DFT results

Crystal; Space group; System; Functional; Remark; Result; measured
zirconium disulphide (ZrS2); #164; -1.5% biaxial strain in the (0001) plane, other dimensions held; TASK; -; hole mass (harmonic mean over directions) 0.651 m_e; -
Si3C; #160; -4.5% uniaxial strain along [1-100], other dimensions held; DFT-LDA; -; computed band gap 0.00 eV; -
SnSi3C4; P-43m; -0.8% uniaxial strain along [111]; DFT (PBEsol); -; volume 11.7 Å³ per atom; -
LiPb2ReO6; #225; -; DFT (PBE); -; formation energy -1.56 eV per atom; -
In2GaAlO6; Cm; +0.8% uniaxial strain along [010]; DFT (PBE); -; "longest distance from O to its first shell of neighbours 2.214 Å; mean transverse strain -0.220 %"; -
δ-TiH2; Fm-3m; -; DFT (PBEsol); -; volume 7.0 Å³ per atom; volume 7.25 Å³/atom (diffraction)
Cu5NiSn2; Pmm2; -; DFT (PBEsol); -; density of states within about 0.2 eV of the Fermi level 0.339 states/eV per atom; -
ordered Ta0.5Nb0.5N; #187; -; MACE-MPA-0 (machine-learned potential); -; energy relative to the Imm2 order -1.477 meV/atom; -
PdPtTe2; #164; -; DFT (PBEsol); -; "lattice constant a 4.184 Å; lattice constant c 5.599 Å; density 10.89 g/cm³; mean distance to the nearest neighbour 2.779 Å"; -
Al4P2AsSb; Pmm2; -; DFT (PBE); doubtful; static dielectric constant 11.7; -
tetrataenite (NiFe); -; at 3 GPa; DFT (PBEsol); -; change in volume -1.364 %; -
OsSnO; #31; +2.4% biaxial strain in the (001) plane; DFT (PBEsol); doubtful; hole mass (harmonic mean over directions) 2.554 m_e; -